{"formula": "Ir3TiO8", "sg": "No. 65", "case": "under uniaxial strain of +2% in the [001] direction", "xc": "RPBE", "N(E) within ~0.4 eV of E_F [states/eV per atom]": 0.415}
{"formula": "PbSiCSn", "sg": "P3m1", "xc": "rev-vdW-DF2", "volume per atom [Å³ per atom]": 20}
{"formula": "LiNaBr2", "sg": "P4/mmm", "xc": "DFT-PBE", "remark": "doubtful", "directionally averaged hole effective mass (harmonic mean) [mₑ]": 1.196}
{"formula": "fluorite-type CoSi2", "case": "-0.8% isotropic strain within the (001) plane", "xc": "PET-MAD-S 1.6 (machine-learned potential)", "lowest zone-center optical phonon frequency (negative if imaginary) [cm⁻¹]": 293.2}
{"formula": "HgCdSeTe", "sg": "No. 160", "case": "under 1 GPa", "xc": "DFT (LDA)", "lowest zone-center optical phonon frequency (negative if imaginary) [cm⁻¹]": 21.87}
{"formula": "Ti2HfBa3O9", "sg": "No. 8", "xc": "DFT-PBEsol", "electron effective mass [mₑ]": 0.65}
{"formula": "rhombohedral FeF3", "sg": "No. 167", "xc": "RPBE", "remark": "not the ground state; doubtful", "directionally averaged hole effective mass (harmonic mean) [mₑ]": 1.651}
{"formula": "HfSSe", "sg": "P-3m1", "case": "at 2 GPa", "xc": "optB88-vdW", "volume per atom [Å³ per atom]": 23}
{"formula": "Li2O", "sg": "Fm-3m", "xc": "LAK", "theoretical direct band gap [eV]": 6.825}
{"formula": "Ti2PbBaO6", "sg": "No. 99", "xc": "r²SCAN+rVV10", "remark": "doubtful: it relaxed to a cell whose proportions differ from the given one's by over 8%", "volume per atom [Å³ per atom]": 13}
{"formula": "InGaS3", "sg": "R-3", "case": "+1.5% uniaxial strain along [0001]", "experiment": "unstrained InGaS3 (P61): band gap 2.73 eV (imaging spectroscopic ellipsometry)", "xc": "DFT-PBE", "theoretical band gap [eV]": 0.2}
{"formula": "FeMnSe2", "sg": "No. 164", "xc": "DFT-PBE", "remark": "doubtful", "N(E) within ~0.2 eV of E_F [states/eV per atom]": 0.426, "spin polarization P close to the Fermi level [%]": 35.75}